DFT results

## AuGe2 in Pbca
rev-vdW-DF2 results
formation energy per atom: 0.04 eV/atom

## GaS in P2/m
HSE06+D3 results
formation energy per atom: -0.73 eV/atom
expt.: GaS (P63/mmc): formation enthalpy -209.3 kJ/mol, or -1.085 eV/atom (298 K)

## Ga2PSe in P63mc
r2SCAN+rVV10 results
formation energy per atom: -0.57 eV/atom

## Zn4Sb7AsO16 in Pm
r2SCAN+rVV10 results
formation energy per atom: -1.51 eV/atom

## Mg3GaO2 in P63/mmc
r2SCAN results
formation energy per atom: -1.92 eV/atom

## Ba3SrCa4 in Im-3m
r2SCAN results
formation energy per atom: 0.02 eV/atom

## Cu21OTe16 in P1
r2SCAN results
formation energy per atom: -0.09 eV/atom

## HfNb5Mo6 in P4/mmm
r2SCAN results
formation energy per atom: -0.08 eV/atom

## NaDy2NbO6 in P21/c
r2SCAN+rVV10 results
formation energy per atom: -3.36 eV/atom

## Ba3Ca5Mg2NiPt in Imm2
r2SCAN results
formation energy per atom: -0.19 eV/atom

## EuGe2-type BaSi2
optB86b-vdW results
formation energy per atom: -0.43 eV/atom
expt.: BaSi2 (Pnma): formation enthalpy -140 kJ/mol (powder, Knudsen effusion vapour pressures)

## TcSi in P-6m2
r2SCAN results
formation energy per atom: -0.49 eV/atom

## Ba3LaAgMn2O9 in P321
r2SCAN results
formation energy per atom: -2.55 eV/atom

## La2AsCl2 in R-3m
LDA results
formation energy per atom: -2.09 eV/atom

## MnNiAl2 in P4/mmm
r2SCAN results
formation energy per atom: -0.49 eV/atom

## Ru4AlGe3 in P4/mmm
r2SCAN results
formation energy per atom: -0.37 eV/atom

## Y2Mo3O12 in R-3c
r2SCAN results
formation energy per atom: -2.72 eV/atom

## ReGaGe in P4/nmm
r2SCAN+rVV10 results
formation energy per atom: -0.07 eV/atom

## BeVO2 in P3m1
r2SCAN+U results
formation energy per atom: -2.36 eV/atom

## Ba3CaRh4Ge4H4 in P4/mmm
r2SCAN results
formation energy per atom: -0.74 eV/atom

## antifluorite Mg2Pb
r2SCAN results
formation energy per atom: -0.17 eV/atom
expt.: formation enthalpy -52.72 kJ/mol (antifluorite, 300 K)

## BaGa2O4 in P-31m
r2SCANh results
formation energy per atom: -2.46 eV/atom

## Ca2TiNbO6 in P21/c
r2SCAN+rVV10 results
formation energy per atom: -3.33 eV/atom

## NbTeS4 in P21/c
vdW-DF3-opt2 results
formation energy per atom: -0.53 eV/atom

## Sc3CdO in Pm-3m
r2SCAN results
formation energy per atom: -1.52 eV/atom

## In2GeTe4 in R-3m
rVV10 results
formation energy per atom: -0.19 eV/atom

## La2Gd2Cu2ZrTiO12 in P21
r2SCAN+U results
formation energy per atom: -3.16 eV/atom

## YTh2H6 in Immm
r2SCAN results
formation energy per atom: -0.65 eV/atom

## SrOs2O6 in P-31m
r2SCAN results
formation energy per atom: -1.67 eV/atom

## Rb2In2TeS3 in Fmm2
r2SCAN+rVV10 results
formation energy per atom: -1.06 eV/atom

## Ca2AlVO6 in P21/c
r2SCAN+rVV10 results
formation energy per atom: -3.20 eV/atom

## Mg3CdPo4 in Pmn21
r2SCAN+rVV10 results
formation energy per atom: -0.62 eV/atom